{"compound": "CsRb2AsO4", "space_group": "I-42m", "method": "GGA-PBEsol", "volume [Å³ per atom]": 22}
{"compound": "TaMo3Se8", "space_group": "P-6m2", "system": "(0001) plane strained biaxially by -0.8%", "method": "GFN1-xTB (tight binding)", "remark": "doubtful: it relaxed to a cell whose proportions differ from the given one's by over 8%", "volume [Å³ per atom]": 20}
{"compound": "Mn2AlB2 MAB phase", "space_group": "Cmmm", "method": "HSE", "volume [Å³ per atom]": 9, "experiment": "volume 9.35 Å³/atom (diffraction)"}
{"compound": "Ti2MnRh2CuGa2", "space_group": "P-4m2", "method": "HSE12+SOC", "volume [Å³ per atom]": 13}
{"compound": "Y2PtAuGa4Al8", "space_group": "I4/mmm", "method": "SevenNet-l3i5 (machine-learned potential)", "volume [Å³ per atom]": 19}
{"compound": "LiCdAlTe3", "space_group": "Cm", "method": "GGA-PBEsol", "volume [Å³ per atom]": 31}
{"compound": "MoSi2-type Ti2Pd", "system": "under uniaxial strain of +1% in the [001] direction", "method": "GGA-PBEsol", "volume [Å³ per atom]": 16, "experiment": "unstrained Ti2Pd (I4/mmm): volume 16.00 Å³/atom (diffraction)"}
{"compound": "CsErCdTe3", "space_group": "Cmcm", "method": "SevenNet-l3i5 (machine-learned potential)", "volume [Å³ per atom]": 39, "experiment": "volume 36.59 Å³/atom (293 K, diffraction)"}
{"compound": "Ge6SSeTe4", "space_group": "P-3m1", "method": "r²SCAN", "volume [Å³ per atom]": 25}
{"compound": "Ba2AuAg3Ge4", "space_group": "P-4m2", "method": "BEEF-vdW", "volume [Å³ per atom]": 24}
{"compound": "Sc6O3N2", "space_group": "C2/m", "method": "vdW-DF3-opt2", "volume [Å³ per atom]": 12}
{"compound": "PtTl2F6", "space_group": "P-3m1", "system": "-3% uniaxial strain along [1-100]", "method": "GGA-PBEsol", "volume [Å³ per atom]": 16}
{"compound": "rock-salt TaC", "space_group": "Fm-3m", "system": "+0.8% uniaxial strain along [110]", "method": "GGA-PBEsol", "volume [Å³ per atom]": 11, "experiment": "unstrained TaC (Fm-3m): volume 11.04 Å³/atom (diffraction)"}
{"compound": "LaAlF6", "space_group": "Fm-3m", "system": "under uniaxial strain of -1% in the [110] direction", "method": "HSE", "volume [Å³ per atom]": 18}
{"compound": "Y4SnAsS2", "space_group": "P2/m", "method": "HSE", "volume [Å³ per atom]": 24}
{"compound": "CoGe2", "space_group": "Cmce", "system": "(100) plane strained biaxially by +4.5%", "method": "r²SCAN", "volume [Å³ per atom]": 15}
{"compound": "CrMn2I6", "space_group": "C2/m", "method": "r²SCAN+rVV10", "volume [Å³ per atom]": 34}
{"compound": "Kr", "space_group": "Fm-3m", "method": "r²SCAN+rVV10", "volume [Å³ per atom]": 43}
{"compound": "GdMn5P3", "space_group": "Cmcm", "method": "PBE+U", "volume [Å³ per atom]": 14}
{"compound": "Sr2ZrTiO6", "space_group": "C2/m", "method": "HSE", "volume [Å³ per atom]": 13}
{"compound": "Sc2TiO", "space_group": "P6_3/mmc", "method": "LDA", "volume [Å³ per atom]": 15}
{"compound": "Zr2AgNi3In2", "space_group": "P-4m2", "system": "under uniaxial strain of -3% in the [001] direction", "method": "r²SCAN", "volume [Å³ per atom]": 16}
{"compound": "SnS", "space_group": "P6_3mc", "system": "under 1.5 GPa pressure", "method": "GGA-PBEsol", "volume [Å³ per atom]": 28, "experiment": "SnS (Pnma) at ambient pressure: volume 24.54 Å³/atom (diffraction)"}
{"compound": "Pt4Cu2InGa", "space_group": "I4/mmm", "method": "LAK", "volume [Å³ per atom]": 15}
{"compound": "Ti5Ir", "space_group": "P4/mmm", "method": "r²SCAN+D3(BJ)-ATM", "volume [Å³ per atom]": 16}
{"compound": "IrPd2", "space_group": "I4/mmm", "system": "under 12 GPa pressure", "method": "r²SCAN", "volume [Å³ per atom]": 14}
{"compound": "C15 NbCo2", "space_group": "Fd-3m", "system": "under uniaxial strain of -1.5% in the [001] direction", "method": "PET-OMat-S (machine-learned potential)", "volume [Å³ per atom]": 13, "experiment": "unstrained NbCo2 (Fd-3m): volume 12.95 Å³/atom (diffraction)"}
{"compound": "ZrCrP", "space_group": "Pnma", "method": "HSE", "volume [Å³ per atom]": 16}
{"compound": "RaCaScBiO6", "space_group": "F-43m", "method": "PET-MAD-S 1.6 (machine-learned potential)", "volume [Å³ per atom]": 14}
{"compound": "FeGe2C6P6", "space_group": "P-31m", "method": "rVV10", "volume [Å³ per atom]": 20}
{"compound": "Cs2AuBi", "space_group": "Cmcm", "method": "r²SCAN+D3(BJ)", "volume [Å³ per atom]": 43}
{"compound": "InGeSb", "space_group": "Cm", "method": "r²SCAN", "volume [Å³ per atom]": 25}